Formula & Symmetry & Functional & Remark & Result & experimental value \\
\hline
NbAs & I41md & PET-OMAD-S+D3(BJ) (machine-learned potential) & - & volume 17 Å³ per atom & volume 17.39 Å³/atom (diffraction) \\
Si5C4Ge & R3m & PBE+rVV10L & doubtful & density of states within about 0.2 eV of the Fermi level 0.123 states/eV per atom & - \\